1. CsB12N12(N3) [P1]: r²SCAN average volume per atom 12 Å³ per atom
2. RhYB2O6 [C2/c]: HSE computed energy band gap 3.8 eV
3. In2HgGeP4 [I-42m]: HSE computed energy band gap 1.1 eV
4. AlN [Pbam]: r²SCAN ΔEf -1.6 eV atom⁻¹ [experiment: AlN (hexagonal, P63mc): formation enthalpy -78.47 kcal/mol, or -1.701 eV/atom]
5. MoZrC2 [R3m]: r²SCAN average volume per atom 12 Å³ per atom
6. LiCl [F-43m]: r²SCAN average volume per atom 20 Å³ per atom [experiment: LiCl (Fm-3m): volume 17.00 Å³/atom (diffraction)]
7. CaHfZrN3 [P3m1]: r²SCAN incompressibility 204 GPa
8. Al2ZnKP3 [Ama2]: r²SCAN average volume per atom 22 Å³ per atom
9. Ta6Sr3Si4O26 [P-62m]: r2SCANh (remark: without LO-TO splitting) highest optical phonon frequency at Γ 1173 cm^-1
10. Th3N4(411) [I-43d]: r²SCAN E_surf 1.4 J m⁻²
11. Li2CuTaTe4 [P-42m], temperature: 300: HSE HSE06 BTE lattice thermal conductivity κL in the best-conducting direction at room temperature 4.77 W/(m K), average lattice thermal conductivity without isotope scattering at room temperature from the Boltzmann transport equation using HSE06 2.95 W/(m K), 4-phonon to total scattering rate ratio τ_4ph⁻¹/τ_tot⁻¹ for heat-carrying modes at room temperature (HSE06) 36 %, phonon mean-free-path at a normalised accumulated thermal conductivity of 0.5 at room temperature (Peierls–Boltzmann equation, HSE06) 91.8 nm, a-axis lattice thermal conductivity at room temperature (BTE, HSE06) 1.98 W/(m K), lattice thermal conductivity along the b axis at room temperature from the Boltzmann transport equation with HSE06 1.98 W/(m K)
12. CoFe3Si4(1-11) [P1]: r²SCAN E_surf 2.2 J m⁻²
13. Sn2Rh3Ge(11-21) [P-62m]: r²SCAN E_surf 1.4 J m⁻²
14. Au2LaCaLi3Te2 [P4/nmm]: r²SCAN average volume per atom 23 Å³ per atom
15. VRbCl6(111) [C2/c]: r2SCAN+rVV10 IP 7.5 eV
16. TiNb2O [C2]: r2SCAN+rVV10 ΔEf -1.4 eV atom⁻¹
17. Al2Mn3Si4 [I4/mmm]: r²SCAN computed energy band gap 0.0 eV
18. V4CaO11 [Cmcm]: HSE computed min. direct gap 3.82 eV
19. MoV7Nb3Ti [Cm]: r²SCAN density 7.08 g/cm3, energy relative to competing phases 22 meV per atom, cohesive energy (E_coh) 5.22 eV atom⁻¹, N(EF) 0.92 per eV per atom
20. BiIrSe [P213]: r²SCAN average volume per atom 21 Å³ per atom
21. BiYTe [P4/nmm], spin-orbit: if heavy: the Boltzmann equation for a metal (on r2SCAN's electron-phonon coupling, with PBEsol's spin-orbit correction) electron-phonon resistivity ρe-ph at room temperature 42.69 μΩ-cm, minimum over directions of the phonon-limited resistivity ρ at room temperature (r2SCAN, with SOC correction if any) 29.11 μΩ-cm, maximum-to-minimum directional resistivity ratio from r2SCAN with any spin-orbit coupling correction 21.74, electronic mean free path ℓ at room temperature from r²SCAN, with any spin–orbit coupling correction included 15.3 nm, Drude relaxation time at room temperature (r2SCAN, with any spin-orbit correction) 17.0 fs, r2SCAN square-wire resistivity ρ (w = 8 nm, T = 300 K, any SOC correction included) 95.6 μΩ-cm
22. GeSi3(100) [I-42d]: r²SCAN E_surf 1.4 J m⁻²
23. BeHfSi [I41md]: r2SCAN+rVV10 charge-current spin polarization Pj (majority spin positive) 0.00 %, rms electron velocity at the Fermi level 6.41 10⁵ m/s, minimum plasma frequency over all directions 2.18 eV, ρλ product 69.3 10⁻¹⁶ Ω m², resistivity × electron MFP, best axis 68.4 10⁻¹⁶ Ω m², highest ρλ among the transport axes 69.8 10⁻¹⁶ Ω m²
24. Mn3La [Pm]: r²SCAN ΔEf 0.1 eV atom⁻¹
25. TaTiGdCaO7 [Imma]: r²SCAN largest local moment 6.82 Bohr magnetons, energy of the lowest non-ferromagnetic order relative to the ferromagnetic state -2 meV per magnetic atom
26. Ti2Zr2LaBa3N8 [Cm]: r²SCAN ΔEf -1.5 eV atom⁻¹
27. Y13Li3O10N6 [P4/mmm]: r²SCAN incompressibility 155 GPa
28. Na4F [R-3m]: r²SCAN ΔEf -1.1 eV atom⁻¹
29. zinc blende GaN, temperature: 300: r²SCAN largest principal value of the r2SCAN BTE lattice thermal conductivity tensor at room temperature 224.07 W/(m K), directionally averaged lattice thermal conductivity κl at room temperature for a monoisotopic composition (Peierls–Boltzmann equation, r2SCAN) 322.87 W/(m K), τ_4ph⁻¹/τ_tot⁻¹ for heat-carrying modes (r2SCAN-BTE, T = 300 K) 5.8 %, mean free path above which phonons carry half of the heat at room temperature (Boltzmann transport, r²SCAN) 290.0 nm, lattice thermal conductivity along the a axis at room temperature from the Boltzmann transport equation with r2SCAN 224.07 W/(m K), r2SCAN lattice thermal conductivity κL in the b direction at room temperature from the phonon Boltzmann equation 224.07 W/(m K) [experiment: GaN (P63mc): thermal conductivity 200 W/(m K) (single crystal, 1e+18 carriers per cm³, in the basal plane, 298 K, n-type, laser flash)]
30. Mo2FeBa3O9 [P4mm]: r²SCAN ΔEf -2.6 eV atom⁻¹
31. Hf3Sc [P63/mmc], start: r²SCAN: G0W0 from r2SCAN τe at 2 eV (G₀W₀) 4.6 fs, G0W0 electron inelastic scattering length at 2 eV 1.2 nm, inelastic lifetime τ of 2 eV holes in the G0W0 approximation 2.5 fs, hot-hole inelastic mean free path λh at 2 eV from one-shot GW 0.9 nm, G0W0 electron inelastic scattering length at 5 eV 0.3 nm
32. CoCuSi4 [R-3m]: r²SCAN computed energy band gap 0.0 eV